Calculated properties

Within HSE06 hybrid DFT, trigonal HgSnTeO6 in P-31c is found to have a calculated minimum direct energy gap of 2.14 eV.
orthorhombic CsGdZnO3 in Cmcm was studied in HSE06, on the structure from r2SCAN, of the electrons alone, at long wavelengths, where its linear birefringence equals 0.148 and its optical index n equals 1.822.
monoclinic WAl4 in Cm was studied in r2SCAN meta-GGA, where its modulus of rigidity equals 84 GPa and its Young's modulus equals 207 GPa.
Within r2SCAN meta-GGA, cubic magnesium telluride in F-43m is found to have a volume of 34 Å3/atom. Measurements on MgTe (P63mc) find a volume of 33.00 Å³/atom (diffraction).
Within DD-r2SCANH with spin-orbit coupling, orthorhombic Cd2BeO3 in Cmc2_1 is found to have a calculated electronic band gap of 3.0 eV.
hexagonal zinc telluride in P6_3mc (start: r²SCAN) was studied in GW (G0W0 from r2SCAN), where its calculated electronic band gap equals 2.5 eV. In the lab, ZnTe (F-43m) shows a band gap of 2.39 eV (2 K).
Within r2SCAN meta-GGA, tetragonal GdSnTe in P4/nmm (remark: the magnetic order is undecided) is found to have an energy of the lowest non-ferromagnetic order relative to the ferromagnetic state of -2.2 meV per magnetic atom.
orthorhombic In2Te2S in Imm2 was studied in strained cells' levels (r2SCAN, without spin-orbit coupling), where its hole deformation potential Ξ_h equals 2.1 eV.
Within Boltzmann equation in r2SCAN+rVV10, with Se's mass set to 32.1, trigonal Ca2Ga2SeS4 in P-3m1 (temperature: 300, mass of: Se, mass: 32.1) is found to have a coherence fraction κ_C/(κ_P + κ_C) at room temperature from r2SCAN BTE calculations with one element's mass modified of 2.48 %, a r2SCAN BTE 4ph share of heat-carrying phonon scattering at room temperature with mass substitution on one element of 7.2 %, a phonon mean free path at 50% cumulative lattice thermal conductivity at room temperature (BTE, r2SCAN, one element's mass changed) of 37.3 nm, an a-axis lattice thermal conductivity κ_lat at room temperature with mass substitution on one element (r2SCAN, phonon BTE) of 11.13 W/m-K, a κ_l,b (300 K, BTE, r2SCAN, mass substitution on one element) of 11.13 W/m-K and a κ_ph ∥ c (300 K, phonon BTE, DFT-r2SCAN, modified mass for one element) of 1.76 W/m-K.
SrMg2O3 in Immm was studied in HSE06 hybrid DFT, where its lattice thermal conductivity along the most conductive direction at room temperature from the Boltzmann transport equation with HSE06 equals 12.64 W/m-K.
Heusler Co2MnGa in Fm-3m was studied in r2SCAN, from the optical spectrum, where its plasma frequency ω_p of the free electrons equals 3.28 eV.
monoclinic ZrNbO4 in C2/m was studied in evGW0, where its calculated electronic band gap equals 1.3 eV.
cubic HgCd3Se4 in P-43m was studied in r2SCAN+rVV10, where its κ_L along a at room temperature (BTE, r2SCAN) equals 1.14 W/m-K, its κ_L along b at room temperature (r2SCAN, phonon BTE) equals 1.14 W/m-K, its lattice thermal conductivity along [001] at room temperature obtained by solving the BTE with r2SCAN force constants equals 1.14 W/m-K, its Λ at κ_cum/κ_L = 0.5 (r2SCAN phonon BTE, 300 K) equals 7.5 nm, its lattice contribution to the thermal conductivity at room temperature (directional average, single isotope per element, r2SCAN + BTE) equals 1.15 W/m-K and its 4-phonon to total scattering rate ratio for heat-carrying modes (phonon BTE, r2SCAN, 300 K) equals 46.6 %.
tetragonal Ti5Ru in P4/mmm was studied in r2SCAN meta-GGA, where its hyperbolic bandwidth equals 0.00 eV, its C* value in CIELAB colour space equals 2, its lightness index L* equals 77, its redness (a*) equals -1, its b* value equals -2 and its lowest plasma energy ħω_p over all polarisations equals 2.85 eV.
Within r2SCAN with the coupling to phonons, hexagonal SrErZn4 in P6/mmm is found to have an electronic specific heat coefficient γ calculated with r2SCAN of 9.20 mJ/(mol K²).
Within r2SCAN, for the best-conducting or the mean polarisation, rhombohedral Sb3SiSe6 in R3 is found to have a photon energy at which the imaginary part of the interband dielectric function reaches 1 (highest-conductivity polarization or polarization average) of 0.69 eV.